DFT results

formula	symmetry	system	theory	volume [Å³ per atom]	measured
InFeO3	P63/mmc	biaxial ε_∥ = -2%, (0001) plane	PET-OMat-S (machine-learned potential)	12.0	unstrained InFeO3 (P63/mmc): volume 11.67 Å³/atom (296 K, diffraction)
HfNbN2	Imma	-	r2SCAN meta-GGA	11.1	-
Ge3SiO8	C2/m	uniaxial strain ∥ [100]: -0.8%	rigid-ion Morse (force field)	9.1	-
CoPdNi2	C2/m	uniaxial strain ∥ [100]: +2%	PET-OMat-S (machine-learned potential)	12.2	-
Zr3TiO8	Amm2	uniaxial strain ∥ [100]: -1.5%	DFT (PBE)	11.2	-
beta-NiAl	-	4 GPa	PET-OMat-S (machine-learned potential)	11.7	NiAl (Pm-3m) at ambient pressure: volume 11.96 Å³/atom (diffraction)
HfTi4V2N7	R3m	biaxial ε_∥ = -2.25%, (0001) plane	DFT (PBEsol)	9.1	-
Mo3WSi8	Immm	biaxial ε_∥ = +1%, (010) plane	r2SCAN meta-GGA	13.6	-
TiPdGe2	Pmn21	-	DFT (PBEsol)	15.6	-
GeSi3	Fmm2	uniaxial strain ∥ [001]: -1%	DFT (PBEsol)	21.9	-
Cd5S4Se	C2/m	-	SevenNet-l3i5 (machine-learned potential)	21.5	-
bcc V	-	-	EAM (force field)	13.9	volume 13.73 Å³/atom (diffraction)